DFT results

r2SCAN run on V2O5 (P2_12_12_1) finished: volume = 13.3 Å³ per atom; vs expt.: V2O5 (Pmmn): volume 12.91 Å³/atom (diffraction)
HSE06 run on V5K3O14 (P31m) finished: computed band gap = 3.53 eV
r²SCAN+rVV10 run on Zn4TeCl6 (F-43m) finished: formation energy = -1.22 eV per atom
vdW-DF-cx run on Hg2Ta3S6 (P-6m2) finished: density = 8.18 g/cm³, energy above competing phases = 23 meV/atom, states at Fermi level = 0.67 per eV per atom
r²SCAN+rVV10 run on YTiO2N (P63/mmc) finished: magnetic moment = 0.00 μB per atom
r²SCAN, with a core hole run on KReO6C (I-4), element: O finished: mean O 1s binding energy with a core hole = 529.88 eV, range of the O 1s binding energies over the sites = 3.67 eV
r2SCAN run on BaSr2TeO6 (P21/c) finished: magnetic moment = 0.00 μB per atom
r2SCAN run on LiBaSn3 (I4mm) finished: formation energy = -0.52 eV per atom
Boltzmann equation in PET-MAD, on a structure that the potential relaxed and DFT didn't run on GaRbSe2 (C2/c), temperature: 300 finished: share of the lattice thermal conductivity that is tunnelling between modes at 300 K by the Boltzmann equation in a learned potential = 12 %, share of the heat-carrying phonons' scattering that is by four-phonon collisions at 300 K by the Boltzmann equation in a learned potential = 17 %, free path beyond which half of the heat is carried at 300 K by the Boltzmann equation in a learned potential = 4.0 nm
r2SCAN run on Sr3YRhO6 (R-3c) finished: lattice thermal conductivity in its best direction at 300 K by the Boltzmann equation in r2SCAN = 8.49 W/(m K), free path beyond which half of the heat is carried at 300 K by the Boltzmann equation in r2SCAN = 22.0 nm, mean lattice thermal conductivity with one isotope of each element at 300 K by the Boltzmann equation in r2SCAN = 6.00 W/(m K), share of the heat-carrying phonons' scattering that is by four-phonon collisions at 300 K by the Boltzmann equation in r2SCAN = 6 %
r²SCAN, from the optical spectrum run on WTaTe2 (P-6) finished: plasma energy of the free electrons = 2.05 eV
r²SCAN+rVV10 run on Sr2GeS4 (P2_1/m) finished: magnetic moment = 0.00 μB per atom
r²SCAN+rVV10 run on Zn3CdO4 (Pmn2_1) finished: magnetic moment = 0.00 μB per atom
r²SCAN+rVV10 run on In8CdCs3 (I-4m2) finished: highest plasma frequency of any direction = 2.57 eV, difference between the highest and the lowest plasma frequency = 1.75 eV
r²SCAN+rVV10 run on ScI3Cl2 (C2/c) (remark: without LO-TO splitting) finished: highest zone-center phonon = 330 cm⁻¹
r²SCAN+rVV10 run on Bi2PbSi2O8 (R-3m) finished: volume = 12.5 Å³ per atom
PBEsol run on RhCaSi2 (P2_1/m) finished: magnetic moment = 0.00 μB per atom
r2SCAN run on scheelite-type TaErO4 finished: formation energy = -3.57 eV per atom
r2SCAN run on BaLi3 (P-3m1) finished: formation energy = 0.03 eV per atom
PBEsol run on InPt2Mg (Fm-3m) finished: density = 13.36 g/cm³, states at Fermi level = 0.39 per eV per atom
r2SCAN run on Pt2CaAs2 (P4/nmm) finished: magnetic moment = 0.00 μB per atom
r²SCAN+rVV10 run on YBrCl4 (P2_1), species: Cl2, start: crystal (remark: the crystal is unstable) finished: energy to give off Cl2 = 0.43 eV per molecule
anisotropic Eliashberg theory in PBEsol run on antiperovskite La3InN (Pm-3m) finished: superconducting temperature by anisotropic Eliashberg theory = 0.2 K
r2SCAN run on Al5Cu12Ca2 (R-3m) finished: volume = 14.5 Å³ per atom